First-principles data

crystal, space group, system, experiment, theory, remark, result
rhombohedral HfTiSnS6, R-3, uniaxially strained by +2.25% along [11-20], -, PET-OMat-S+D3(BJ) (machine-learned potential), -, volume per atom 21 A^3/atom
hexagonal Mn2Cu3Ge, P63/mmc, -, -, WC, not the ground state, volume per atom 13 A^3/atom
hexagonal PrNi5, P6/mmm, "biaxial ε∥ = +0.8%, (0001) plane", -, PBEsol+SOC, "doubtful: the cells may differ in a second way, such as a distortion that only some of them made, so their differences needn't come from the stated change", electronic DOS in a window of about ±0.2 eV centered on the Fermi energy 2.105 states/eV per atom
rhombohedral BaMgSeSO8, R3, under an applied pressure of 2.5 GPa, -, r2SCAN meta-GGA, -, volume per atom 13 A^3/atom
trigonal Mg2In2S3Te2, P-3m1, -, -, rev-vdW-DF2, -, hole effective mass (harmonic mean over directions) 0.251 m0; polycrystalline shear modulus in the Voigt-Reuss-Hill approximation 16.69 GPa; E_Hill 42.68 GPa; C11 68.17 GPa; C12 28.76 GPa
rhombohedral Zn3Ga2Se6, R3, "biaxial ε∥ = +1%, (10-10) plane", -, r2SCAN meta-GGA, -, volume per atom 24 A^3/atom
B2 NiTi, Pm-3m, -, -, r2SCAN meta-GGA, -, reflectivity at 589 nm 32.96 %; imaginary refractive index (589 nm) 1.234; real refractive index (193 nm) 0.708
tetragonal In7GaSb8, P-4m2, uniaxially strained by +1.6% along [110], -, r2SCAN meta-GGA, -, lattice constant a 4.627 Å; lattice parameter c 25.89 Å; density 5.536 g/cm^3; average distance from each atom to its closest neighbor 2.816 Å; min. Ga–1NN distance 2.725 Å; longest Ga–X distance (X = first-shell neighbor) 2.725 Å
hexagonal manganous sulfide, P63/mmc, -, -, PBEsol+SOC, not the ground state, computed energy gap 0.0 eV
monoclinic Sn7S2Se2Te3, C2/m, uniaxially strained by -1.5% along [100], -, DFT (PBEsol), -, lattice constant a 18.47 Å; cell length b 4.277 Å; lattice parameter c 10.41 Å; density 6.253 g/cm^3; average distance from each atom to its closest neighbor 2.932 Å; min. Sn–1NN distance 2.865 Å
Sb4TeSe3Cl4, P3m1, on the lattice of Sb4TeSe3Br4, -, r2SCAN+D4, -, hole effective mass (harmonic mean over directions) 1.125 m0
ZrNi6Zn, P-6m2, -, -, HISS, -, magnetization M 0.4 Bohr magnetons per atom
CuMnO2, P-1, -, -, mBJ, -, magnetization M 0.0 Bohr magnetons per atom
cubic trimanganese silicide, Pm-3n, FM ordering, -, DFT (PBEsol), -, magnetization M 0.4 Bohr magnetons per atom
2H-tungsten(IV) telluride, P63/mmc, under an applied pressure of 2 GPa, -, TM, -, computed direct band gap 1.030 eV
B2 NiGa, Pm-3m, -, -, PBEsol+DMFT, -, highest long-lived on-site d-electron moment in the paramagnetic (PM) phase 0.039 μ_B; largest instantaneous d-shell magnetic moment 0.956 μ_B; quasiparticle mass enhancement 1.199
orthorhombic Fe7Pd, Pmmm, -, -, MACE-MPA-0 (machine-learned potential), -, ΔHf 0.0 eV per atom
B19 VPt, Pmma, at 5 GPa, VPt (P4/mmm) at ambient pressure: volume 14.08 Å³/atom (diffraction), MEAM (force field), -, volume per atom 14 A^3/atom
cubic CrMn2Co, Fm-3m, +2.4% biaxial (110) strain at constant perpendicular cell length, -, PBEsol+DMFT, -, highest long-lived on-site d-electron moment in the paramagnetic (PM) phase 2.003 μ_B; largest instantaneous d-shell magnetic moment 2.738 μ_B
monoclinic C4H12Br4CuN2, C2/c, under an applied pressure of 9 GPa, -, HISS, -, computed energy gap 2.3 eV
monoclinic Sr2HfPtO6, C2/m, under an applied pressure of 5 GPa, -, MACE-MPA-0 (machine-learned potential), -, volume per atom 13 A^3/atom
trigonal Ti3SbO2, P-3m1, -, -, DFT (PBEsol), -, electronic DOS in a window of about ±0.2 eV centered on the Fermi energy 0.834 states/eV per atom
tetragonal Cu5Hg2Al, I4/mmm, -, -, DFT-LDA, -, ΔHf 0.0 eV per atom
monoclinic TaPCl, Cm, "biaxial ε∥ = +2%, (001) plane", -, vdW-DF-C09, -, volume per atom 19 A^3/atom